Ta₂Co₃Al [#166] by r²SCAN => cell volume per atom 13.2 A^3/atom
MgAgAs-type DyPdSb by r²SCAN => cell volume per atom 23.5 A^3/atom
HoGaPO [#194] by r²SCAN => cell volume per atom 17.5 A^3/atom
CsNaSe2 [Pmc21] by r2SCAN+rVV10 => cell volume per atom 30.9 A^3/atom
Mn₄ScN₅ [#71] by r²SCAN => cell volume per atom 9.7 A^3/atom
Co3Si [Cmmm] by r²SCAN => cell volume per atom 10.6 A^3/atom
RuZnGa₂ [#225] by r²SCAN => cell volume per atom 14.1 A^3/atom
Ga14RhSiN16 [Cm] by r²SCAN => cell volume per atom 11.4 A^3/atom
CuPt₂O₃ [#10] by r²SCAN => cell volume per atom 12.2 A^3/atom
CaHfO3 [Cmcm] by r²SCAN => cell volume per atom 12.4 A^3/atom
Nb₂S [#42] by r2SCAN+D4 => cell volume per atom 16.7 A^3/atom
Al₇TiTa₁₆O₄₈ [#69] by r²SCAN => cell volume per atom 10.8 A^3/atom
Na₂Li₂Sr₂CaSi₂N₆ [#8] by HSEsol => cell volume per atom 13.2 A^3/atom
olivine dimagnesium silicate by HSE06 => cell volume per atom 10.3 A^3/atom; vs expt.: volume 10.37 Å³/atom (diffraction)
Sc₉Sb₃N₈ [#164] by GGA-PBEsol => cell volume per atom 14.0 A^3/atom
TbIrSe₃ [#62] by r2SCAN+rVV10 => cell volume per atom 20.8 A^3/atom
Mo3NiB3 [Cmcm] by r²SCAN => cell volume per atom 10.2 A^3/atom
SnPBr [#88] by r2SCAN+rVV10 => cell volume per atom 29.6 A^3/atom
GaAl3O6 [Imm2] by HSE06 => cell volume per atom 9.5 A^3/atom
Mn3H13P7O17 [P1] by r2SCAN+U+rVV10 => cell volume per atom 13.1 A^3/atom
MnHf(BO₃)₂ [#148] by r2SCAN+U => cell volume per atom 10.3 A^3/atom
TlGaF₄ [#140] by r²SCAN => cell volume per atom 14.7 A^3/atom
HfZr3Sn4O12 [P1] by r²SCAN => cell volume per atom 14.2 A^3/atom
LuNbO4 [I41/amd] by r²SCAN => cell volume per atom 14.0 A^3/atom
Mg3Ga2Te4O18 [R32] by r²SCAN => cell volume per atom 11.1 A^3/atom
K₂InCr₂HfSe₈ [#12] by r²SCAN => cell volume per atom 28.0 A^3/atom
Li₂Mg₃Mo₅N₁₀ [#160] by r²SCAN => cell volume per atom 9.6 A^3/atom
SrGe [P212121] by GGA-PBEsol => cell volume per atom 27.6 A^3/atom; vs expt.: SrGe (Cmcm): volume 28.46 Å³/atom (diffraction)
CaLaAsTe [#123] by r2SCAN+rVV10 => cell volume per atom 30.8 A^3/atom
Pa₃AsN₄ [#166] by r²SCAN => cell volume per atom 16.2 A^3/atom
AlGe [P-1] by r²SCAN => cell volume per atom 21.2 A^3/atom
Dy₁₀TiSi₉O₃₄ [#8] by r²SCAN => cell volume per atom 13.3 A^3/atom